- ScTe (space group #194), biaxial ε_∥ = -1%, (0001) plane: GAM average volume per atom 26.0 Å^3/atom; vs experimental value: unstrained ScTe (P63/mmc): volume 24.71 Å³/atom (293 K, diffraction)
- W2CrSe4Te2 (space group #156), biaxial ε_∥ = +0.75%, (0001) plane: rev-vdW-DF2 average volume per atom 22.5 Å^3/atom
- LiMgPdSn (space group #216): GGA-PBEsol average volume per atom 16.6 Å^3/atom; vs experimental value: volume 16.54 Å³/atom (diffraction)
- Cd3MgS2Te2 (space group #25), biaxial ε_∥ = +0.8%, (100) plane: GGA-PBEsol average volume per atom 29.0 Å^3/atom
- anticotunnite Li2O, biaxial ε_∥ = -3%, (100) plane: HSE06 average volume per atom 7.2 Å^3/atom; vs experimental value: unstrained Li2O (Fm-3m): volume 8.23 Å³/atom (diffraction)
- Si5Ge2Sn3 (space group Imm2): N12 average volume per atom 24.1 Å^3/atom
- Cd3Zn3Se5Te (space group #156), biaxial ε_∥ = +1.6%, (0001) plane: GGA-PBEsol average volume per atom 26.7 Å^3/atom
- CoPt2Ni8 (space group #12), biaxial ε_∥ = +1%, (010) plane: PET-OMat-S (machine-learned potential) average volume per atom 11.9 Å^3/atom
- SiC7 (space group Cm): PET-OMAD-S (machine-learned potential) average volume per atom 6.8 Å^3/atom
- ZnRh2Se4 (space group C2/m): r²SCAN average volume per atom 19.5 Å^3/atom
- HfZrB4 (space group #191): r²SCAN average volume per atom 10.1 Å^3/atom
- Bi2SO5 (space group #1), at a pressure of 7.5 GPa: GGA-PBEsol average volume per atom 12.6 Å^3/atom
- PdCu2Zn2 (space group #166): r²SCAN average volume per atom 12.9 Å^3/atom
- As4Te3 (space group #166): GGA-PBEsol average volume per atom 24.9 Å^3/atom
- Sn3Pb6Si5 (space group #160): r²SCAN average volume per atom 31.8 Å^3/atom
- Ag2CoSnS4 (space group I-42m): PET-OMat-S (machine-learned potential) average volume per atom 22.8 Å^3/atom
- In3B3N4As2 (space group #38): r²SCAN+D3(BJ) average volume per atom 16.5 Å^3/atom
- Pd2Te (space group #194): GGA-PBEsol average volume per atom 18.9 Å^3/atom
- In2Al2SeS3 (space group #8), Cm ordering, 60% unlike pairs: GGA-PBEsol average volume per atom 25.2 Å^3/atom
- In2Ni3As (space group #166): r²SCAN average volume per atom 14.7 Å^3/atom
- HfPt3Si4 (space group #6): GGA-PBEsol average volume per atom 16.1 Å^3/atom
- wurtzite ZnTe (space group P63mc): GGA-PBEsol average volume per atom 28.0 Å^3/atom; vs experimental value: volume 27.59 Å³/atom (diffraction)
- Pb2SO (space group #51): N12 average volume per atom 21.3 Å^3/atom
- Sr6Ga2O (space group #225): GGA-PBEsol average volume per atom 31.0 Å^3/atom